First-principles data

PET-OMat-S (machine-learned potential) run on scandium ruthenium copper carbide Sc2Ru3Cu3C2 (P-4m2, no. 115) finished: formation energy from the elements = -0.09 eV/atom
SevenNet-0 (machine-learned potential) run on Mg2Hg3S4Se (R3m) (remark: without LO-TO splitting) finished: highest optical phonon frequency at Γ = 317 1/cm
PBEsol run on BaNi2PAs (I4mm, no. 107) finished: average volume per atom = 18.7 A^3/atom
PBE run on intermetallic TbV2Fe10 (Immm, no. 71) finished: average volume per atom = 12.9 A^3/atom
PBE run on Ti2CN (P3m1, no. 156), +2.4% strain along the [0001] axis, no transverse cell relaxation finished: mean nearest-neighbour distance = 2.150 angstrom, min. Ti–1NN distance = 2.137 angstrom, largest Ti–ligand distance in the first coordination shell = 2.195 angstrom
PBE run on ordered Ba0.5Sr0.5O (R-3m, no. 166) finished: m_e* = 0.51 m0
WC run on strontium scandium niobium oxide Sr2ScNbO6 (Amm2, no. 38), -3% (010) biaxial strain (remark: doubtful) finished: m_e* = 0.57 m0
PBE run on calcium magnesium nitride Ca3Mg3N4 (P2/m, no. 10) (remark: doubtful) finished: hole eff. mass (directional harmonic avg.) = 1.754 m0
PBEsol run on Al2NP (P3m1, no. 156), -1% (0001) biaxial strain finished: average volume per atom = 14.7 A^3/atom
PBE run on Ga3AlAs2Sb2 (P3m1, no. 156) finished: length of lattice vector a = 4.218 angstrom, cell length c = 13.91 angstrom, volumetric mass density = 4.878 g cm⁻³, mean nearest-neighbour distance = 2.546 angstrom
PBEsol run on sodium gallium telluride NaGaTe2 (I4/mcm, no. 140) finished: volumetric mass density = 5.228 g cm⁻³, mean nearest-neighbour distance = 2.832 angstrom, length of lattice vector a = 8.093 angstrom, cell length c = 6.749 angstrom, mean bond length between the Ga site and its 4 nearest neighbours = 2.651 angstrom [observed: a = 8.22 Å]
PBE run on zirconium tin selenide ZrSnSe4, 2D sheet, -2.4% in-plane uniaxial strain perpendicular to the shortest lattice vector finished: transverse in-plane strain ε_trans = 0.925 %
PBE+D3(BJ) run on ordered GaSe0.5S0.5 (R3m, no. 160) finished: formation energy from the elements = -0.63 eV/atom
PBE run on intermetallic YNi5 (P6/mmm, no. 191) finished: mean density of states in a window of roughly ±0.2 eV centred on E_F = 1.032 states/eV per atom, spin polarization near E_F = -20.37 %, maximum atom-resolved spin moment = 0.319 μB
PBE run on potassium zinc zirconium selenide K2ZnZrSe4 (F-43m, no. 216) (remark: doubtful) finished: hole eff. mass (directional harmonic avg.) = 1.217 m0
rev-vdW-DF2 run on CsPbFBr2 (P4/mmm), -1.5% uniaxial strain along [110] finished: m_e* = 0.26 m0
r2SCAN run on orthorhombic lanthanum indate (remark: doubtful: it includes the strain energy of another functional's geometry) finished: formation energy from the elements = -2.84 eV/atom
PBE run on B2 NiGa finished: average volume per atom = 12.4 A^3/atom [observed: volume 12.02 Å³/atom (diffraction)]
GFN1-xTB (tight binding) run on ordered MoS1.75Se0.25 (P3m1, no. 156), -0.5% (0001) biaxial strain (remark: doubtful: it relaxed to a cell whose proportions differ from the given one's by over 8%) finished: average volume per atom = 18.0 A^3/atom
PBEsol run on rocksalt gallium(III) arsenide (Fm-3m, no. 225) finished: mean nearest-neighbour distance = 2.653 angstrom, length of lattice vector a = 5.306 angstrom, mean bond length between the Ga site and its 6 nearest neighbours = 2.653 angstrom
PET-OMAD-S (machine-learned potential) run on In2Ga2AlN5 (I-4m2) finished: lowest zone-centre optic mode frequency (negative when imaginary) = 84.24 1/cm
PET-OMat-S (machine-learned potential) run on niobium arsenide (NbAs) (I41md, no. 109) finished: average volume per atom = 17.9 A^3/atom [observed: volume 17.39 Å³/atom (diffraction)]
MACE-MPA-0 (machine-learned potential) run on magnesium mercury zinc sulfide Mg2Hg3Zn3S8 (P3m1, no. 156), -2% (0001) biaxial strain finished: total energy per atom referenced to zero strain = 5.887 meV/atom, average in-plane stress (tensile positive) = -2.059 GPa
PBEsol run on tantalum vanadium sulfide TaVS5 (I4mm, no. 107) finished: mean density of states in a window of roughly ±0.2 eV centred on E_F = 0.596 states/eV per atom
LAK run on nickel monoaluminide (NiAl) (P-6m2, no. 187), constrained to the NiPt lattice finished: mean density of states in a window of roughly ±0.2 eV centred on E_F = 0.523 states/eV per atom, Fermi velocity averaged over the Fermi surface = 4.629 10⁵ m/s, maximum atom-resolved spin moment = 0.000 μB
r²SCAN+D3(BJ) run on Ga3AlB2N6 (Cm, no. 8), at 2.5 GPa (remark: doubtful: the result may have an error that comes from the set-up or the analysis) finished: largest N–ligand distance in the first coordination shell = 1.870 angstrom
r2SCAN run on rhombohedral lanthanum aluminum oxide finished: average volume per atom = 10.9 A^3/atom [observed: volume 11.05 Å³/atom (diffraction)]
PBE run on manganese zinc oxide Mn3ZnO4 (R-3m, no. 166) (remark: doubtful: it includes the strain energy of another functional's geometry) finished: formation energy from the elements = -1.24 eV/atom
PBEsol run on Mo4Cr2CN5 (P3m1, no. 156), -1.2% (0001) biaxial strain finished: length of lattice vector a = 2.760 angstrom, cell length c = 16.53 angstrom, volumetric mass density = 8.678 g cm⁻³, mean nearest-neighbour distance = 2.092 angstrom, min. Cr–1NN distance = 2.013 angstrom, largest Cr–ligand distance in the first coordination shell = 2.041 angstrom
optB88-vdW run on TiHfGe2Si2 (C2, no. 5) finished: average volume per atom = 16.6 A^3/atom
PW91 run on Al6P5As (P3m1) (remark: doubtful: it includes the strain energy of another functional's geometry) finished: formation energy from the elements = -0.65 eV/atom
PBE run on titanium niobium silicide TiNbSi2 (Pmmm, no. 47) finished: mean density of states in a window of roughly ±0.2 eV centred on E_F = 0.579 states/eV per atom, Fermi velocity averaged over the Fermi surface = 4.839 10⁵ m/s